Computed values

Q: What does r²SCAN+D3(BJ) give for RaBi2O6 (space group P-31m)?
A: The volume is 17.9 Å³ per atom.

Task: estimate the DFT-LDA result for SnGe3S2Se2 (space group R3m).
Answer: volume 21.2 Å³ per atom

Task: estimate the r2SCAN meta-GGA result for Hf4AgCu (space group P4/mmm).
Answer: volume 19.5 Å³ per atom

Q: What does r2SCAN meta-GGA give for ScIn2AlN4 (space group Cmmm)?
A: The volume is 11.4 Å³ per atom.

Q: What does HSE06 hybrid DFT give for calcium arsenide (space group P-3m1) (remark: doubtful: it relaxed to a cell whose proportions differ from the given one's by over 8%)?
A: The volume is 28.6 Å³ per atom.

Task: estimate the vdW-DF3-opt2 result for α-PbO2-type tin dioxide.
Answer: volume 12.1 Å³ per atom
In the lab, SnO2 (P42/mnm) shows a volume of 11.91 Å³/atom (diffraction).

Q: What does HSE06 hybrid DFT give for TiPd3 (space group I4/mmm)?
A: The volume is 14.8 Å³ per atom.
Experiment gives TiPd3 (Pm-3m) a volume of 13.94 Å³/atom (diffraction).

Task: estimate the DFT-LDA result for Cu2CrS4 (space group P-42m) (-1% biaxial strain in the (001) plane).
Answer: volume 18.2 Å³ per atom

Task: estimate the DFT (PBEsol) result for CaScCuTe3 (space group P21/m).
Answer: volume 26.1 Å³ per atom

Task: estimate the PET-OMat-S (machine-learned potential) result for SrAgZn2Si2 (space group P-3m1).
Answer: volume 19.8 Å³ per atom

Q: What does DFT-LDA give for 1T-hafnium disulfide?
A: The volume is 20.7 Å³ per atom.

Q: What does HSE06 hybrid DFT give for platinum digermanide (space group Pnnm)?
A: The volume is 17.6 Å³ per atom.
In experiments on it, the volume is 17.39 Å³/atom (diffraction).

Task: estimate the DFT-LDA result for ordered Mg0.5Zn0.5Se (space group Pna21).
Answer: volume 23.5 Å³ per atom

Q: What does DFT (PBEsol) give for CSi2 (space group Imm2)?
A: The volume is 12.8 Å³ per atom.

Task: estimate the BEEF-vdW result for Ti3Au (space group P4/mmm) (+1% biaxial strain in the (001) plane).
Answer: volume 17.3 Å³ per atom
As measured, unstrained Ti3Au (Pm-3m) has a volume of 17.83 Å³/atom (diffraction).

Q: What does DFT-LDA give for GaB4P4Sb (space group I-4)?
A: The volume is 13.8 Å³ per atom.